Simulation summary

hexagonal Ba<sub>2</sub>ZnCuP<sub>2</sub> (space group P-6m2) by vdW-DF-cx -> V/N 23 A^3/atom
hexagonal Fe<sub>3</sub>Sn, -1% axial strain in the [1-100] direction by PET-OMat-S (machine-learned potential) -> V/N 14 A^3/atom; vs measured: unstrained Fe3Sn (P63/mmc): volume = 13.98 Å³/atom (diffraction)
hexagonal tungsten disilicide by DFT (PBEsol) -> V/N 13 A^3/atom; vs measured: WSi2 (I4/mmm): volume = 13.48 Å³/atom (diffraction)
hexagonal Ti<sub>2</sub>RhPtAl<sub>2</sub> (space group P-6m2) by DFT-LDA -> V/N 14 A^3/atom
orthorhombic SnGeSSe (space group Pmmn), at a pressure of 0.5 GPa by BEEF-vdW (remark: doubtful: it relaxed to a cell whose proportions differ from the given one's by over 8%) -> V/N 26 A^3/atom
Fr2GeCl4 (space group I4/mmm) by DFT (PBEsol) -> V/N 34 A^3/atom
C15 LaRu<sub>2</sub> by DFT (PBEsol) -> V/N 18 A^3/atom; vs measured: volume = 19.10 Å³/atom (diffraction)
trigonal Cd<sub>3</sub>Zn<sub>3</sub>S<sub>2</sub>Se<sub>4</sub> (space group P3m1) by DFT (PBEsol) -> V/N 24 A^3/atom
rhombohedral InAlO<sub>3</sub> (space group R3m) by PET-OMAD-S (machine-learned potential) -> V/N 11 A^3/atom
pyrite-type platinum diantimonide (space group Pa-3), -0.75% equibiaxial strain in (001) by HSE06 hybrid DFT -> V/N 22 A^3/atom; vs measured: unstrained PtSb2 (Pa-3): volume = 22.28 Å³/atom (diffraction)
tetragonal VIr<sub>2</sub>Zn (space group P4/mmm) by DFT (PBEsol) -> V/N 13 A^3/atom
HfAuLi2 (space group F-43m) by DFT (PBEsol) -> V/N 16 A^3/atom